| formula | symmetry | system | theory | remark | result | measured |
|---|---|---|---|---|---|---|
| GeSb₂Se₄ | R3m | - | revTPSS | doubtful: it includes the strain energy of another functional's geometry | formation enthalpy -0.25 eV per atom | - |
| ordered Hf₀.₅Zr₀.₅O₂ | P2₁/c | - | HSE06@PBE | - | calculated band gap 5.59 eV | - |
| alpha-cristobalite SiO₂(0 0 1) surface | P4₁2₁2 | 8.8 Å film | PBE+D3(BJ) | doubtful: it includes the strain energy of another functional's geometry | specific surface energy 1.99 J m-2 | SiO2 (amorphous): mean surface energy = 0.26 J/m² (296 K, total surface energy (enthalpy), heat of solution) |
| niningerite (MgS) | - | - | r2SCAN meta-GGA | - | calculated smallest direct gap 4.738 eV | - |
| greenockite (CdS) | - | - | r2SCAN+D4 | - | V/N 25.1 Å^3/atom | volume = 25.12 Å³/atom (diffraction) |
| MoPAs(0 1 0) surface | Cmc2₁ | 17.3 Å film | GGA-PBE | - | specific surface energy 0.95 J m-2 | - |
| SrBiTe2F | - | sheet | HSE06 hybrid DFT | doubtful: the k-mesh, or the interpolation on it, may be too coarse | EA 4.52 eV | - |
| TaWC | P3m1 | (11-20) surface, 6.1 Å film | GGA-PBEsol | - | mean distance to the closest neighbouring atom 2.084 Å; extent of the slab's atomic coordinates along the surface normal 4.662 Å; shortest interatomic distance 2.034 Å | - |
| Pt | Fm-3m | - | WC | doubtful | density of states within about 0.4 eV of the Fermi energy 1.555 states/eV per atom | - |
| MgCdZn₂SeS₃ | Cm | - | r2SCAN meta-GGA | doubtful: it includes the strain energy of another functional's geometry | excess enthalpy over a mechanical mixture of Cm MgCdZn₂Se₄ and Cm MgCdZn₂S₄ 7.965 meV per atom | - |
| TaNbAsP(1 0 0) surface | Imm2 | 8.4 Å film | GGA-PBE | - | vacuum work function 4.80 eV | - |
| AgIn(112̄0) surface | P3m1 | 4.9 Å film | GGA-PBE | - | specific surface energy 0.49 J m-2 | - |
| MnCoPtNi(1 1 0) surface | Pmm2 | 8.5 Å film | GGA-PBE | - | density of states within about 0.2 eV of the Fermi energy 1.027 states/eV per atom; spin polarization near EF -45.30 %; maximum site-projected spin moment 3.787 Bohr magnetons | - |
| chalcopyrite AgGaS2 | I-42d | (110) surface, 8.2 Å film | r2SCAN meta-GGA | - | specific surface energy 0.45 J m-2 | - |
| rock-salt InN | Fm-3m | (001) surface, 9.4 Å film | GGA-PBE | - | specific surface energy 0.74 J m-2 | - |
| Mg2Ge3O8 | - | (100) film, about 10 Å thick (on the ordered crystal's own axes) | DFT-LDA | doubtful: the cell isn't fully relaxed | EA 2.54 eV | - |